Calculated properties

r²SCAN+D4 gives a sheet of In2SeS (P-3m1) (2 layers) an ionization potential (IP) of 6.2 eV. PBEsol gives a (010)-oriented surface of Ag₃CuSn₂ (Immm) (8.4 Å film) (remark: doubtful) a density of electronic states g(E) within roughly 0.2 eV on either side of the Fermi level of 0.394 states/eV per atom. r²SCAN+D3(BJ) gives a (0001)-oriented surface of Cs (caesium) (P6₃/mmc) (17.6 Å film) a WF of 2.0 eV. Experimentally, Cs (Im-3m) has a work function of 2.1 eV (photoelectric). PBEsol+D3(BJ) predicts that In₃Ga₂Al₃P₃N₅ (Cm) (remark: doubtful: it includes the strain energy of another functional's geometry) has a formation enthalpy of -0.3 eV per atom. PBEsol predicts that a neutral nitrogen-on-carbon antisite in Nb₂WCN₂ (P3m1) (24-atom cell) has a density of electronic states g(E) within roughly 0.4 eV on either side of the Fermi level of 0.131 states/eV per atom. PBE+D3 predicts that a sheet of 1T-SnSe2 (P-3m1) (1 layer) has an ionization potential (IP) of 6.0 eV. PBEsol gives YScTaNbO8 (P2) a calculated density of 6.206 g/cc, an average nearest-neighbour interatomic distance of 1.958 Å, an a of 4.973 Å, a b-axis lattice constant of 5.596 Å, a length of lattice vector c of 5.163 Å and a β (conventional cell) of 93.81 °. r²SCAN predicts that P substituting for Sn (next to 1 Si and 3 Sn) in Sn2Si3 (C2/m) (1 in 12) has a substitution energy of -0.4 eV. revPBE gives a (100)-oriented surface of LaIrGe₃ (I4mm) (4.5 Å film) a density of electronic states g(E) within roughly 0.2 eV on either side of the Fermi level of 0.668 states/eV per atom. LDA gives ZnSnAs₂ (zinc tin diarsenide) (P3m1) a calculated highest occupied to lowest unoccupied eigenvalue gap of 0.000 eV. r²SCAN gives a (001)-oriented surface of stishovite (silicon(IV) oxide) (P4₂/mnm) (6.7 Å film) an ionization potential (IP) of 7.2 eV. In the lab, SiO2 (amorphous) shows an ionisation energy of 9.4 eV. r²SCAN gives a (110)-oriented surface of Ru₂PtNi₂Al₅ (P4/mmm) (6.4 Å film) a density of electronic states g(E) within roughly 0.2 eV on either side of the Fermi level of 0.413 states/eV per atom. PBE gives Rb₃KSe₂Br₁₂ (P-4m2) (remark: doubtful) a directionally averaged hole effective mass (harmonic mean) of 1.237 m_0. PBEsol+D3 predicts that a sheet of Sb₂SSeTe (R3m) (2 layers) has a calculated bandgap of 0.4 eV. r²SCAN+rVV10 predicts that a sheet of CdFeBr4 (C2/m) (1 layer) has a WF of 5.4 eV. HSE06 gives ScTlS2 (P63/mmc) a calculated bandgap of 1.5 eV. Experiment gives ScTlS2 (P63/mmc) a band gap of 1.51 eV (optical). PBEsol gives a neutral titanium vacancy in TiNbSi₄ (Amm2) (30-atom cell) a density of electronic states g(E) within roughly 0.4 eV on either side of the Fermi level of 0.315 states/eV per atom. LDA gives a (010)-oriented surface of CsInSe₃ (P2₁/c) (11.8 Å film) an ionization potential (IP) of 4.9 eV. r²SCAN+rVV10 gives an antimony atom occupying a germanium lattice site (site 1 of 2) in SnGeC₂ (P3m1) (25% Sb) (remark: doubtful) a total spin moment per cell of 0.133 Bohr magnetons and a maximum atom-resolved spin moment of 0.022 Bohr magnetons. PBEsol gives BPSO₃ (P1) an electron effective mass m* of 1.16 m_0. r²SCAN predicts that a bromine atom occupying a chlorine lattice site in matlockite-type SrFCl (1 in 8) has a calculated largest energy gap near the Fermi level of 6.331 eV and a calculated highest occupied to lowest unoccupied eigenvalue gap of 6.331 eV. r²SCAN gives Sn substituting for Ga (site 4 of 4) in Ga4AlP5 (R3m) (25% Sn) (remark: doubtful: the moment doesn't fit the electron count, so bands are partly filled on this k-mesh) a total spin moment per cell of 0.828 Bohr magnetons and a maximum atom-resolved spin moment of 0.150 Bohr magnetons. LAK predicts that a (100)-oriented surface of t-hafnium(IV) oxide (5.3 Å film) (remark: doubtful: it includes the strain energy of another functional's geometry) has a surface formation energy of 2.0 J/m^2. HSE06@PBE predicts that a (010)-oriented surface of LiSbSe₂ (Cm) (11.2 Å film) has a calculated minimum vertical band gap of 0.467 eV.